{"formula": "VTaSi2", "sg": "Immm, orthorhombic", "xc": "r²SCAN", "electronic DOS in a window of about ±0.2 eV centered on the Fermi energy [states/eV per atom]": 0.530, "⟨vF⟩ [10⁵ m/s]": 5.943}
{"formula": "bcc Fe", "sg": "Im-3m", "xc": "r²SCAN", "electronic DOS in a window of about ±0.2 eV centered on the Fermi energy [states/eV per atom]": 0.736, "⟨vF⟩ [10⁵ m/s]": 4.556, "spin polarisation of the electronic states near the Fermi level [%]": -66.32, "largest on-site spin moment [Bohr magnetons]": 2.816, "experimental value": "ordered moment 2.18 μB (for Fe, spin moment, 3d plus 4s, neutron diffraction)"}
{"formula": "Sr2CuO3", "sg": "Immm, orthorhombic", "case": "-0.75% [010] uniaxial strain", "xc": "revTPSS", "electronic DOS in a window of about ±0.2 eV centered on the Fermi energy [states/eV per atom]": 0.119}
{"formula": "CuIn", "sg": "P-6m2, hexagonal", "xc": "LAK", "electronic DOS in a window of about ±0.2 eV centered on the Fermi energy [states/eV per atom]": 0.288}
{"formula": "MgGa3", "sg": "Pm-3m, cubic", "case": "constrained to the LuGa3 lattice", "xc": "rev-vdW-DF2", "electronic DOS in a window of about ±0.2 eV centered on the Fermi energy [states/eV per atom]": 0.355, "⟨vF⟩ [10⁵ m/s]": 12.14, "G_Hill [GPa]": 12.06, "Hill-averaged Young's modulus [GPa]": 33.52, "elastic stiffness c11 [GPa]": 66.63, "elastic stiffness c12 [GPa]": 43.09}
{"formula": "RuCoSi2", "sg": "P4/mmm", "case": "at 12 GPa", "xc": "r²SCAN", "electronic DOS in a window of about ±0.2 eV centered on the Fermi energy [states/eV per atom]": 0.398}
{"formula": "ordered LiGaSe1.5Te0.5", "sg": "P3m1, trigonal", "xc": "PBE+D3(BJ)", "electronic DOS in a window of about ±0.2 eV centered on the Fermi energy [states/eV per atom]": 0.358}
{"formula": "FeB", "sg": "Pnma", "case": "-4.5% uniaxial strain along [100]", "xc": "GGA-PBE", "electronic DOS in a window of about ±0.2 eV centered on the Fermi energy [states/eV per atom]": 0.754, "spin polarisation of the electronic states near the Fermi level [%]": -81.71, "largest on-site spin moment [Bohr magnetons]": 1.095, "experimental value": "unstrained FeB (Pnma): ordered moment 1.1 μB (for Fe, 4 K, magnetisation)"}